Calculated properties

| Crystal | Space group | measured | Theory | Volume [Å³ per atom] |
|---|---|---|---|---|
| Pt2Bi3Sb | R-3 | - | DFT-PBEsol | 24.6 |
| In3Ga2P3As2 | Cm | - | DFT-PBE | 25.4 |
| Ga<sub>3</sub>NAs<sub>2</sub> | No. 156 | - | PET-MAD-S 1.6 (machine-learned potential) | 18.8 |
| face-centered cubic gold | - | volume = 16.88 Å³/atom (293 K, diffraction) | PET-MAD-S 1.6 (machine-learned potential) | 17.8 |
| In2GaAlN4 | P3m1 | - | SevenNet-0 (machine-learned potential) | 13.5 |
| PTO (PbTiO<sub>3</sub>) | No. 38 | PbTiO3 (P4mm): volume = 12.68 Å³/atom (298 K, diffraction) | DFT (LDA) | 12.0 |
| MnFeCo | P3m1 | - | PET-OMat-S (machine-learned potential) | 10.3 |
| InGa3P3As | P1 | - | DFT-PBEsol | 22.0 |
| Ag2CuSn | Pmn21 | - | DFT-PBE | 17.9 |
| zinc selenide (ZnSe) | No. 129 | ZnSe (F-43m): volume = 22.76 Å³/atom (diffraction) | r2SCAN+D4 | 22.6 |
| WTiSi<sub>4</sub> | No. 22 | - | PET-OMAD-S (machine-learned potential) | 13.5 |
| In<sub>4</sub>PAs<sub>2</sub>Sb | No. 25 | - | revTPSS | 29.4 |